Simulation summary

PET-OMat-S (machine-learned potential) predicts that ThGeO4 [I4_1/a, no. 88] has a V/N of 13.0 Å³ per atom. When ThGeO4 (I41/amd) is measured, the volume is 14.24 Å³/atom (diffraction).